Computed values

* Co-Al compound Co₇Al in #225, biaxially strained by +2.25% in the (001) plane, cell otherwise fixed: PBEsol magnetic moment 1.25 μB per atom
* RbCoC4O4 in I-4: LDA cell volume per atom 15.2 Å³ per atom [observed: RbCoC4O4 (C2/c): volume 19.09 Å³/atom (diffraction)]